Computed values

formula & space group & case & functional & remark & result & experiment \\
\hline
InGa3N3Sb & P3m1 & biaxial ε_∥ = +2%, (0001) plane & LDA & - & D(E) averaged from about 0.2 eV below to about 0.2 eV above E_F 0.163 states/eV per atom & - \\
Ga2TeSe & P-6m2 & P-6m2-type order, 30% pairs of dissimilar atoms & PBE+D3(BJ) & - & V/N 27.0 Å^3/atom & - \\
Ti2Mo2CN & Imm2 & -1.6% biaxial strain in the (100) plane & PET-OMat-S (machine-learned potential) & - & V/N 12.4 Å^3/atom & - \\
zincblende SiGe & - & - & GW (G0W0@PBE) & - & theoretical band gap 1.02 eV & Si0.5Ge0.5 (alloy, amorphous): optical gap = 1.45 eV (film, hydrogenated a-Si,Ge:H, about 50 at.% Ge, glow discharge, Tauc plot) \\
GaBN2 & P3m1 & - & PBEsol & - & CBM effective mass 0.38 m_0 & - \\
ZrSi3O8 & C222 & - & PBEsol & - & theoretical minimum direct band gap 4.670 eV & - \\
Pb2CaCl6 & I4/mmm & - & HSE06@PBE & - & theoretical band gap 3.70 eV & - \\
Al2NP & P-6m2 & - & MACE-MPA-0+D3(BJ) (machine-learned potential) & - & formation enthalpy -0.10 eV/atom & - \\
AlB3N4 & Imm2 & under 3 GPa pressure & PBE+D3(BJ) & - & distance from Al to its farthest first-shell neighbor 1.693 Å; dilatation ΔV/V -6.860 % & - \\
LaYAl2O6 & R32 & - & HSE06 & - & theoretical minimum direct band gap 6.285 eV & - \\
In2PAs & Pm & biaxial ε_∥ = +1%, (001) plane & PBEsol & - & V/N 27.1 Å^3/atom & - \\
BaSrTiSnO6 & P4mm & - & SevenNet-l3i5+D3(BJ) (machine-learned potential) & - & V/N 13.2 Å^3/atom & - \\
Li3NbO8 & I-42m & - & PBEsol & - & density 3.196 g/cc; mean nearest-neighbour (NN) spacing 1.674 Å; lattice constant a 5.598 Å; mean radius of the first coordination shell around the lithium site 2.536 Å & - \\
Ba3SnS5 & I4/mcm & (001) plane strained biaxially by +3%, remaining dimensions unchanged & PBEsol & - & mean nearest-neighbour (NN) spacing 2.759 Å; shortest Sn–neighbor distance in the first coordination shell 2.374 Å; distance from Sn to its farthest first-shell neighbor 2.374 Å & - \\
Ga3AlO6 & Cm & - & r2SCAN & doubtful: it includes the strain energy of another functional's geometry & formation enthalpy -2.33 eV/atom & - \\
rhombohedral BaTiO3 & R3m & +3% biaxial strain in the (0001) plane & rigid-ion Morse (force field) & doubtful & V/N 13.4 Å^3/atom & unstrained BaTiO3 (R3m): volume = 12.84 Å³/atom (diffraction) \\
K2OsH5Br & I4mm & - & SevenNet-l3i5 (machine-learned potential) & not the ground state; doubtful: it relaxed to a cell whose proportions differ from the given one's by over 8% & V/N 20.0 Å^3/atom & - \\
Cd5SeTe4 & I4/mmm & - & MACE-MPA-0 (machine-learned potential) & - & C44 17.31 GPa; VRH Poisson's ratio 0.311; longitudinal wave velocity of the polycrystalline aggregate 3.151 km/s; transverse wave speed c_T in a polycrystalline solid 1.649 km/s; elastic Debye temperature θ_D 180.8 K & - \\
ZrO2 & Pbcn & on the lattice of TiO2 & PW91 & - & theoretical band gap 4.08 eV & unstrained ZrO2 (phase not stated): band gap = 5.8 eV (indirect) \\
Li6O2ClBr & P4/mmm & +1.2% uniaxial strain along [001] & PBE & without LO-TO splitting & highest-frequency Γ mode without LO–TO splitting 540 cm^-1 & - \\
SnHfS4 & Cmmm & - & LDA & - & theoretical band gap 0.00 eV & - \\
VWSe2Te2 & P3m1 & using the NbWSe2Te2 cell parameters & PBE+D3(BJ) & - & mean nearest-neighbour (NN) spacing 2.601 Å; ⟨d⟩ from the V site to its 6 NNs 2.630 Å & - \\
CuGeSb2S5 & P3m1 & - & revPBE & - & D(E) averaged from about 0.2 eV below to about 0.2 eV above E_F 0.474 states/eV per atom & - \\
MgZnO2 & P3m1 & biaxial ε_∥ = +2%, (0001) plane & rigid-ion Morse (force field) & - & total energy per atom referenced to zero strain 3.578 meV/atom; mean in-plane normal stress in the tension-positive convention 2.026 GPa & - \\
NaLiTaO2 & Cm & - & PET-OMat-S (machine-learned potential) & - & elastic Debye temperature θ_D 328.1 K & - \\
Co4GeSi & P-6m2 & - & PW91 & - & V/N 11.2 Å^3/atom & - \\
Ca6Bi3Br2Cl & P31m & - & PBE+D3(BJ) & - & formation enthalpy -1.35 eV/atom & - \\
CSi5 & Amm2 & - & PBE & - & formation enthalpy 0.28 eV/atom & - \\
ScTaO4 & I-4m2 & - & PBE & - & bulk modulus B 167 GPa & - \\
Ba3GeS4 & Pm-3m & - & RPBE & without LO-TO splitting & highest-frequency Γ mode without LO–TO splitting 192 cm^-1 & - \\
Ga2TeS & Ima2 & biaxial ε_∥ = +0.75%, (001) plane & PBE & - & V/N 26.5 Å^3/atom & - \\
beta-GaAlO3 & - & biaxial ε_∥ = +3.6%, (010) plane & PBE & - & lattice constant a 12.71 Å; cell parameter along the b axis 2.974 Å; lattice constant c 5.968 Å; density 4.378 g/cc; mean nearest-neighbour (NN) spacing 1.843 Å; shortest Al–neighbor distance in the first coordination shell 1.780 Å & - \\